Task: estimate the LC-ωPBE result for triclinic RbScGeBr₃Cl₃ in P1, no. 1.
Answer: calculated smallest direct gap 9.172 eV

Q: What does LDA (VWN)+SOC give for trigonal SrAl₂C₂ in P-3m1, no. 164 (+2.4% (0001) biaxial strain)?
A: The calculated smallest direct gap is 1.383 eV.

Task: estimate the HSE06 hybrid DFT result for K2SnH6 in P-3m1.
Answer: calculated smallest direct gap 2.176 eV

Task: estimate the HSE06 hybrid DFT result for stannite Cu₂CdGeS₄.
Answer: calculated smallest direct gap 1.664 eV and hole mass (harmonic mean over directions) 0.422 m_e
Measurements on Cu2CdGeS4 (wurtz-stannite, Pmn21) find a band gap of 2.0 eV (300 K, average or recommended value).

Q: What does HSE06+D3 give for monoclinic CH₂ClF in P2₁, no. 4?
A: The calculated smallest direct gap is 8.008 eV.

Task: estimate the HSE06 hybrid DFT result for monoclinic MgHg₄SSeTe₃ in Cm, no. 8.
Answer: calculated smallest direct gap 0.247 eV

Task: estimate the r2SCAN+rVV10 result for 1T-HfSe₂ (-1% [11-20] uniaxial strain).
Answer: calculated smallest direct gap 1.680 eV
Experimentally, unstrained HfSe2 (1T, P-3m1) has a smallest direct gap of 2.02 eV (reflectivity).

Q: What does r2SCAN meta-GGA give for InGa5N6 in P3m1?
A: The calculated smallest direct gap is 1.187 eV.

Task: estimate the HISS result for FrInSe2 in R-3m.
Answer: calculated smallest direct gap 2.178 eV, hole mass (harmonic mean over directions) 0.556 m_e, shear modulus (Hill average) 18.00 GPa, Young's modulus (Hill average) 47.21 GPa, elastic constant C11 62.65 GPa and elastic constant C12 35.76 GPa

Q: What does HSE06 hybrid DFT give for tetragonal GaAl₂BN₄ in I-42m, no. 121 (-2% (001) biaxial strain)?
A: The calculated smallest direct gap is 4.508 eV.

Q: What does DFT (PBEsol) give for tetragonal Be₂SnSiP₄ in I-4, no. 82 (+3% (001) biaxial strain)?
A: The calculated smallest direct gap is 1.135 eV.

Task: estimate the HSE06 hybrid DFT result for tetragonal Pb₅S₄Se in I4/mmm, no. 139.
Answer: calculated smallest direct gap 0.771 eV

Task: estimate the TASK result for MgSnO3 in Cmcm.
Answer: calculated smallest direct gap 3.899 eV

Task: estimate the HLE17 result for MgCd2BeS4 in Pm.
Answer: calculated smallest direct gap 2.960 eV

Q: What does HSE06 hybrid DFT give for MgZn3O4 in P3m1 (+2.25% uniaxial strain along [0001])?
A: The calculated smallest direct gap is 2.855 eV.
In experiments on MgZn3O4 (alloy, P63mc), the band gap is 3.83 eV (film, optical absorption).

Task: estimate the HSE06 hybrid DFT result for monoclinic Zn₂SnSiN₄ in Pm, no. 6.
Answer: calculated smallest direct gap 1.175 eV

Task: estimate the LAK result for MgAl2GeN4 in I-42m.
Answer: calculated smallest direct gap 4.412 eV

Q: What does HSE06 hybrid DFT give for cubic PtN₂ in Pa-3, no. 205 (+1.5% axial strain along [001] at fixed cross-section)?
A: The calculated smallest direct gap is 2.477 eV.

Q: What does HSE06 hybrid DFT give for rhombohedral BaB₂ZrO₆ in R-3, no. 148?
A: The calculated smallest direct gap is 6.077 eV.

Task: estimate the HSE06 hybrid DFT result for orthorhombic KTlGeCl₅Br in Imm2, no. 44.
Answer: calculated smallest direct gap 2.817 eV

Q: What does TPSS give for trigonal ScAgSe₂ in P3m1, no. 156?
A: The calculated smallest direct gap is 1.500 eV.

Task: estimate the HSE06 hybrid DFT result for BaIn2O4 in P6322.
Answer: calculated smallest direct gap 2.872 eV
When BaIn2O4 (monoclinic, P21/c) is measured, the band gap is 2.8 eV (powder, diffuse reflectance).

Q: What does HSE06 hybrid DFT give for rhombohedral Na₂ZnO₂ in R-3m, no. 166 (in the Na₂NiO₂ lattice) (remark: doubtful: it relaxed to a cell whose proportions differ from the given one's by over 8%)?
A: The calculated smallest direct gap is 0.483 eV.

Q: What does HSEsol give for orthorhombic HfO₂ in Pca2₁, no. 29?
A: The calculated smallest direct gap is 6.139 eV.
Measurements on HfO2 (phase not stated) find a smallest direct gap of 5.9 eV.

Task: estimate the MN12-SX result for orthorhombic GeSiO₄ in Cmmm, no. 65 (+1.6% (010) biaxial strain).
Answer: calculated smallest direct gap 4.811 eV

Q: What does HSE06 hybrid DFT give for In6PSb5 in C222 (at 1 GPa)?
A: The calculated smallest direct gap is 0.464 eV.

Task: estimate the HSE12s result for trigonal In₃Ga₂AlSb₆ in P3m1, no. 156.
Answer: calculated smallest direct gap 0.247 eV

Task: estimate the HSE06+D3(BJ) result for monoclinic SnClBr₃ in Cc, no. 9.
Answer: calculated smallest direct gap 2.854 eV

Q: What does DFT-LDA give for cubic CdTe (+2.25% [001]/[110] shear strain)?
A: The calculated smallest direct gap is 0.393 eV.
When unstrained CdTe (F-43m) is measured, the band gap is 1.45 eV (bulk).

Task: estimate the rSCAN result for tetragonal AlPS₄ in I-4, no. 82 (+1% (001) biaxial strain).
Answer: calculated smallest direct gap 3.000 eV

Q: What does PBEsol0 give for monoclinic K₄HCl₂Br in P2/m, no. 10?
A: The calculated smallest direct gap is 5.598 eV.

Task: estimate the HSE06 hybrid DFT result for RbHgF in P4/nmm (on the lattice of CsHgF) (remark: doubtful: it relaxed to a cell whose proportions differ from the given one's by over 8%).
Answer: calculated smallest direct gap 3.304 eV